| Crystal | Space group | System | Functional | Remark | Result | observed |
|---|---|---|---|---|---|---|
| PtCuAl2 | P2/m | - | PBEsol | - | bulk modulus 159 GPa | - |
| rhombohedral ordered Sc0.5In0.5N | R3m | -0.8% biaxial strain in the (0001) plane | PBEsol | - | volume per atom 14.7 Å³/atom | - |
| orthorhombic InAlPAs | Pmm2 | -1.5% biaxial strain in the (001) plane | HSE06@PBE | - | calculated E_g^dir 1.861 eV | - |
| Al | Fm-3m | at 10 GPa | EAM (force field) | - | volume per atom 14.8 Å³/atom | Al (Fm-3m) at ambient pressure: volume 16.41 Å³/atom (diffraction) |
| indium nitride (InN) | - | at 3 GPa | HSEsol | - | calculated E_gap 0.76 eV | InN (P63mc) at ambient pressure: band gap 0.7 eV (photoluminescence) |
| Cu3Au-type Ag3Au | - | - | PBEsol | - | volume per atom 16.7 Å³/atom | - |
| rock salt NbC | - | - | WC | - | calculated E_gap 0.00 eV | band gap 0 eV (a metal, no gap) |
| rock-salt SrSe | Fm-3m | at 2 GPa | PBEsol | - | lattice parameter along the a axis 6.107 angstrom; D_calc 4.858 g/cm3; mean distance to the closest neighbouring atom 3.054 angstrom; shortest bond length from Se to its first coordination sphere 3.054 angstrom; largest Se–ligand distance in the first coordination shell 3.054 angstrom; ΔV/V -3.966 % | SrSe (Fm-3m) at ambient pressure: density 4.54 g/cm³; SrSe (NaCl type, Fm-3m) at ambient pressure: a = 6.24 Å |
| PtS | P42/mmc | -3% biaxial strain in the (001) plane, other dimensions held | GFN1-xTB (tight binding) | doubtful: it relaxed to a cell whose proportions differ from the given one's by over 8% | strain energy E_s 26.80 meV/atom; average in-plane normal stress (+ tensile, − compressive) -8.242 GPa | - |
| cubic rubidium hydride (RbH) | Fm-3m | on the lattice of KH | PET-OMAD-S (machine-learned potential) | without LO-TO splitting | maximum zone-center phonon frequency (no LO-TO splitting) 535 cm^-1 | - |
| orthorhombic ordered W0.5Mo0.5N | Imm2 | - | PET-MAD-S 1.6 (machine-learned potential) | - | volume per atom 10.1 Å³/atom | - |
| CaCu5-type LaCu5 | P6/mmm | - | PET-OMAD-S (machine-learned potential) | - | volume per atom 15.3 Å³/atom | - |
| tr3-CaSi2 | - | - | PBEsol | - | heat of formation -0.42 eV per atom | CaSi2 (6-layer polytype, R-3m): formation enthalpy -113.4 kJ/mol (powder, 298 K, Knudsen effusion mass spectrometry and microbalance) |
| zinc selenide (ZnSe) | - | at 2 GPa | PET-OMAD-S (machine-learned potential) | - | G_H 27.87 GPa; Hill-averaged Young's modulus 73.94 GPa; elastic stiffness c11 93.36 GPa; elastic stiffness c12 59.85 GPa; elastic stiffness c44 39.20 GPa; Poisson's ratio ν_H in the Hill approximation 0.327 | ZnSe (F-43m) at ambient pressure: shear modulus 29.1 GPa, Young's modulus 70.3 GPa (polycrystal, CVD), Poisson's ratio 0.29; ZnSe (cubic, F-43m) at ambient pressure: C11 80.96 GPa (single crystal, 298 K), C12 48.81 GPa (single crystal, 298 K), C44 40.7 GPa (single crystal, 298 K) |
| tetragonal TaMo2Pt intermetallic | P4_2/mmc | - | r2SCAN+SOC | doubtful: it includes the strain energy of another functional's geometry | heat of formation -0.22 eV per atom | - |
| GaF3 | R-3c | - | PBE | - | volume per atom 12.5 Å³/atom | volume 11.77 Å³/atom (293 K, diffraction) |